Calculated properties

| Compound | Space group | System | Functional | Calculated smallest direct band-gap energy Eg,dir [eV] | experiment |
|---|---|---|---|---|---|
| rhombohedral Cr₂O₃ (chromia) | R3̄c | - | r²SCAN0 | 6.16 | Cr2O3 (corundum, R-3c): smallest direct gap 3.2 eV (film, 300 K, UV-Vis-IR absorption) |
| cubic cesium lead chloride | - | - | HSE06+D3 | 2.65 | - |
| pyrite-type manganese ditelluride | Pa3̄ | - | HSE06 | 0.91 | - |
| tetragonal Zn₃P₂S₈ | P4̄n2 | geometry: r2SCAN | HLE17 | 2.93 | band gap 3.12 eV (optical) |
| cubic CdIn₂S₄ (cadmium indium sulfide) | Fd3̄m | geometry: r2SCAN | HSE06 with spin-orbit coupling | 2.32 | smallest direct gap 2.47 eV (300 K, photovoltaic effect) |
| tetragonal Na₅Al₃F₁₄ | P4/mnc | - | HSE06 | 9.03 | - |
| monoclinic hafnium oxide | P2₁/c | - | HSE06+D3 | 5.83 | smallest direct gap 5.61 eV (monoclinic, powder, 300 K, diffuse reflectance) |
| sellaite (magnesium fluoride) | - | geometry: r2SCAN | evGW0 | 13.12 | band gap 12.0 eV |
| NaInO2 | R-3m | - | r²SCANh | 3.62 | band gap 3.9 eV (rhombohedral delafossite, powder, diffuse reflectance spectroscopy) |
| rhombohedral CoTiO₃ (cobalt titanate) | R3̄ | r2SCAN+U relaxed structure | G₀W₀@HSE06 | 3.97 | - |
| hexagonal K₂ReH₉ (potassium nonahydridorhenate) | P6̄2m | geometry: r2SCAN | LC-ωPBE | 11.91 | - |
| orthorhombic Tl₃PS₄ (thallium tetrathiophosphate) | Pnma | based on the r²SCAN-rVV10 crystal structure | an optimally tuned hybrid with spin-orbit coupling | 2.77 | band gap 2.0 eV (from S K emission and absorption edges, error 0.2 eV, X-ray emission and absorption) |
| monoclinic In₄(P₂S₆)₃ | P2₁/c | - | vdW-DF-cx | 1.58 | - |
| dolomite CaMg(CO3)2 | R-3 | - | PBE0 | 8.52 | - |
| orthorhombic RbSb | P2₁2₁2₁ | based on the r²SCAN-rVV10 crystal structure | G₀W₀@r²SCAN | 1.44 | band gap 0.88 eV |
| monoclinic Ba₂GaSe₄ | P2₁/c | - | r²SCANh | 1.97 | band gap 1.63 eV (UV/vis/NIR diffuse reflectance) |